First-principles data

C2H8IN (C2/m), at 1.5 GPa by rVV10 (remark: without LO-TO splitting) -> top zone-centre optical mode 3074 1/cm
InAuSb (F-43m) by DFT (LDA) -> volume 24.5 Å³ per atom
InAl3PBi3 (Pmm2), on the lattice of InGa3PBi3 by DFT-HSE06 -> density of electronic states g(E) within roughly 0.2 eV on either side of the Fermi level 0.013 states/eV per atom
PbHgLa (P6_3mc), on the lattice of EuHgPb by HISS -> density of electronic states g(E) within roughly 0.2 eV on either side of the Fermi level 0.743 states/eV per atom
Sc2PSe (Pmmn), +1.5% biaxial strain in the (001) plane by DFT-HSE06 -> density of electronic states g(E) within roughly 0.2 eV on either side of the Fermi level 0.274 states/eV per atom, strain energy 5.528 meV atom⁻¹, mean in-plane stress (negative in compression) 2.940 GPa
HgMg3Se4 (Pmm2), on the lattice of Cd3HgSe4 by DFT-HSE06 -> theoretical bandgap 2.05 eV
arsenic trioxide (As2O3) (P2_1/m) by rev-vdW-DF2 -> volume 15.7 Å³ per atom; vs measured: As2O3 (P21/c): volume 15.30 Å³/atom (diffraction)
Ta2PtTe6 (C2/m) by DFT-r2SCAN -> density of electronic states g(E) within roughly 0.2 eV on either side of the Fermi level 0.481 states/eV per atom
V7Ge (Pm-3) by PET-OMat-S (machine-learned potential) -> minimum optical phonon frequency ω_min at the Γ point (imaginary modes negative) 144.2 1/cm
Ca3MgO (Pm-3m) by DFT-PBEsol -> minimum optical phonon frequency ω_min at the Γ point (imaginary modes negative) 152.6 1/cm
Tl4O5Te (I4/m) by DFT (LDA) -> theoretical lowest direct bandgap 1.206 eV
Al2NbV3N2 (P3m1), -3% biaxial strain in the (11-20) plane by DFT-PBEsol -> volume 11.6 Å³ per atom
Al3Y6O2 (I4/mmm) by SevenNet-l3i5 (machine-learned potential) -> minimum optical phonon frequency ω_min at the Γ point (imaginary modes negative) 42.85 1/cm
chromium diarsenide (CrAs2) (Pnn2), at 5 GPa by DFT-r2SCAN -> maximum local spin moment 2.681 μB
Ge7Si6C3 (R3m), at 12 GPa by rSCAN -> density of electronic states g(E) within roughly 0.4 eV on either side of the Fermi level 0.118 states/eV per atom
Cs3RbLi2BiAs (P3m1) by DFT-HSE06 (remark: doubtful: it relaxed to a cell whose proportions differ from the given one's by over 8%) -> volume 43.7 Å³ per atom